Computed values

r2SCAN gives W4Mo5Cr (P4/mmm) a ρ × λ (worst axis) of 8.88 ×10⁻¹⁶ Ω m².
r2SCAN+SOC predicts that C13H9NO2 (P2_1, monoclinic) has a spin-orbit-induced spin splitting in the valence band of 0.00 meV and an energy separation of the spin-split conduction bands of 0.00 meV.
r2SCAN+U predicts that RbMn4O8 (C2/m) has a computed band gap of the insulating spin channel of 3.40 eV.
r2SCAN+U+rVV10 predicts that RbMnBr2F (P4/mmm, tetragonal) has an E above hull of 25 meV/atom and a density of 4.27 g cm⁻³.
r2SCAN predicts that ZnNiCr4S8 (F-43m, cubic) has a mean net atomic charge of Zn from Bader analysis of 0.98 e, a mean net atomic charge of Ni from Bader analysis of 0.82 e, a mean net atomic charge of Cr from Bader analysis of 1.42 e and a mean net atomic charge of S from Bader analysis of -0.93 e.
r2SCAN gives CuAg7 (R-3m, rhombohedral) a number of 3d electrons per copper atom in filled states of 9.8, a normalized first moment of the occupied Cu 3d projected density of states about E_F of -2.46 eV, a number of 4d electrons per silver atom in filled states of 9.9 and a normalized first moment of the occupied Ag 4d projected density of states about E_F of -4.82 eV.
r2SCAN gives Y2Pt3Zn5 (Cmc2_1, orthorhombic) a number of 4d electrons per yttrium atom in filled states of 2.4, a normalized first moment of the occupied Y 4d projected density of states about E_F of -2.86 eV, a number of 5d electrons per platinum atom in filled states of 9.3, a normalized first moment of the occupied Pt 5d projected density of states about E_F of -3.46 eV, a number of 3d electrons per zinc atom in filled states of 10 and a normalized first moment of the occupied Zn 3d projected density of states about E_F of -7.36 eV.
r2SCAN+U gives CsRbFeF6 (I-4m2, tetragonal) a formation enthalpy of -2.66 eV atom⁻¹.
In the lab, Ta (P-421m) shows a volume of 18.41 Å³/atom (diffraction). r2SCAN gives beta-Ta (P4_2/mnm, tetragonal) a cell volume per atom of 18.4 Å3/atom.
r2SCAN+rVV10 gives Cs6GaSb3 (P21/m) a mean net atomic charge of Cs from Bader analysis of 0.67 e, a mean net atomic charge of Ga from Bader analysis of 0.14 e and a mean net atomic charge of Sb from Bader analysis of -1.38 e.
r2SCAN gives ordered Sr0.5Ca0.5Ni2Sn (P-6m2, hexagonal) a density of states at the Fermi level of 0.57 per eV per atom.
r2SCAN+U predicts that Sn3MoF9 (Cc, monoclinic) has a N_V (300 K) of 4.5e+20 per cm³, an energy separation to the next valence band of the same spin of 0.00 eV and an absolute energy difference between the majority- and minority-spin VBMs of 0.62 eV.
r2SCAN predicts that Hf4Co3Al16 (P4/mmm) has a mean net atomic charge of Hf from Bader analysis of 1.02 e, a mean net atomic charge of Co from Bader analysis of -3.78 e and a mean net atomic charge of Al from Bader analysis of 0.45 e.
r2SCAN predicts that Sc2AuGa (P4/mmm, tetragonal) has an average interband dielectric loss factor ε″ over the 800–2500 nm band of 19.
r2SCAN gives Tl2Ti4O9 (C2/m, monoclinic) a density of 5.88 g cm⁻³.
r2SCAN predicts that Sr2Pt2Zn (Immm) has a magnitude of the Zn quadrupole coupling constant of 26.8 MHz and a highest Zn NQR frequency of 7.46 MHz.